Simulation summary

Formula & Space group & Case & observed & Theory & Remark & Result \\
\hline
rubidium diselenite (Rb$_{2}$Se$_{2}$O$_{5}$) & P1 & (11$\bar{1}$) surface & - & DFT-r2SCAN & - & surface energy 0.17 J/m² \\
MgRuO$_{4}$ & I4$_{1}$md & - & - & DFT-r2SCAN & the magnetic order is undecided & net moment 0.33 μB per atom \\
BaNbO$_{2}$N & P4/mmm & - & - & r²SCAN+rVV10 & - & volume 13.8 Å³ per atom \\
CdAl$_{4}$As$_{4}$S & Cm & - & - & DFT-r2SCAN & - & net moment 0.00 μB per atom \\
V$_{8}$Cr (110) surface & I4/mmm & - & - & DFT-r2SCAN & - & work function 4.80 eV \\
K$_{2}$CoO$_{2}$ & P2$_{1}$/c & - & - & DFT-r2SCAN & - & energy of formation -1.36 eV per atom \\
Cu$_{7}$GaAl$_{4}$ & C2/m & - & - & DFT-r2SCAN & - & shear modulus 51 GPa; Young's modulus 134 GPa \\
Hf$_{5}$Si$_{3}$ (11$\bar{2}$2) surface & P6$_{3}$/mcm & slab: large & - & RPBE & - & adsorption energy of H by RPBE -1.08 eV \\
Sc$_{5}$GeS$_{5}$ & C2/m & - & - & DFT-r2SCAN & - & density 3.48 g/cm³; energy above competing phases 6 meV/atom; cohesive energy 5.50 eV/atom; states at Fermi level 0.21 per eV per atom \\
Ba$_{2}$Ti$_{2}$O$_{5}$ (001) surface & P4/mmm & - & - & DFT-r2SCAN & on (001), next to Ba, O and Ti & barrier to splitting gaseous H2 in r2SCAN 0.433 eV; energy of H2's fragments side by side in r2SCAN -0.37 eV; transition-state energy for splitting H2 in r2SCAN 0.43 eV \\
Cs$_{2}$Pt$_{3}$Se$_{4}$ & Fmmm & - & - & r²SCAN+rVV10 & - & net moment 0.00 μB per atom \\
Ca$_{2}$Bi$_{2}$O$_{5}$ & P$\bar{1}$ & Zn substituting for Bi & - & r²SCAN, against HSE06's band edges & - & defect's donor level, below the conduction-band bottom 2.50 eV; defect's acceptor level, above the valence-band top 1.25 eV; defect's deepest level, from the nearer band edge 1.25 eV \\
paraelectric lithium metaniobate & - & - & LiNbO3 (R3c): electronic permittivity = 4.5 (single crystal, at 1060 nm, square of refractive index at 1.06 um) & DFT-r2SCAN & - & electronic permittivity by r2SCAN 5.73 \\
B16Se15S & Cm & - & - & DFT-r2SCAN & - & electronic permittivity by r2SCAN 6.71 \\
Zr2TaC3 & I4/mmm & - & - & DFT-PBEsol & - & net moment 0.00 μB per atom \\
Zr12AgAl3 & P4/mmm & - & - & DFT-r2SCAN & - & shear modulus 49 GPa; Young's modulus 126 GPa \\
YPd$_{8}$Au$_{2}$ (100) surface & C2/m & - & - & DFT-r2SCAN & - & surface energy 1.57 J/m² \\
copper selenophosphate (Cu$_{3}$PSe$_{4}$) & I$\bar{4}$2m & - & Cu3PSe4 (Pmn21): volume = 20.45 Å³/atom (diffraction) & DFT-r2SCAN & - & volume 20.4 Å³ per atom \\
Cu$_{2}$ZnGeSe$_{2}$S$_{2}$ & Pmn2$_{1}$ & - & Cu2ZnGeSe2S2 (alloy, I-4): band gap = 1.69 eV (film, external quantum efficiency edge) & HSE06+D3 & - & theoretical band gap 1.67 eV \\
Mg2SnSe4 & I-4 & - & - & r²SCAN+rVV10 & - & bulk modulus 33 GPa \\
Sr$_{3}$In$_{4}$Al$_{2}$ & Cm & - & - & DFT-r2SCAN & - & energy of formation -0.49 eV per atom \\
CsGaO$_{2}$ & I$\bar{4}$2d & - & - & DFT-r2SCAN & - & energy of formation -1.97 eV per atom \\
Co5Al3 & Cmmm & - & - & DFT-r2SCAN & - & density 6.83 g/cm³; energy above competing phases 26 meV/atom; cohesive energy 4.68 eV/atom; states at Fermi level 0.21 per eV per atom \\
Pd$_{5}$SnP (113) surface & P4/mmm & - & - & DFT-r2SCAN & - & work function 4.68 eV \\
MgHf$_{4}$N$_{5}$ (31$\bar{2}$) surface & C2/m & - & - & DFT-r2SCAN & - & surface energy 1.61 J/m² \\
Ba2BiGa11O20 & Cm & - & - & DFT-r2SCAN & - & density 5.82 g/cm³; energy above competing phases 7 meV/atom; cohesive energy 4.96 eV/atom \\
CsCuO$_{2}$ & Cmcm & start: r²SCAN & - & G0W0@r²SCAN & - & excess of the least direct gap over the band gap by G0W0 from r2SCAN 0.30 eV \\
Zn$_{3}$Mo$_{2}$O$_{9}$ & P2$_{1}$/m & - & - & HSE06, of the electrons alone, at long wavelengths & - & birefringence 0.034; refractive index 1.776 \\
MgSn(BO3)2 & R-3 & - & - & DFT-HSE06 & - & theoretical least direct gap 6.00 eV \\
AgAuTeSe$_{3}$ & P2$_{1}$/m & - & - & r²SCAN+rVV10 & - & bulk modulus 36 GPa \\
olivine-type Mg$_{2}$SiSe$_{4}$ & - & - & - & DFT-r2SCAN & - & energy of formation -1.08 eV per atom \\
HgCrTeO$_{6}$ & C2/c & double counting: following, kelvin: 600 & - & r²SCAN+DMFT at 600 K & - & magnetic ions' share of the states at the poorer edge of the gap by DMFT, taken as 0 if there is no gap or a wide band sets it 68 % \\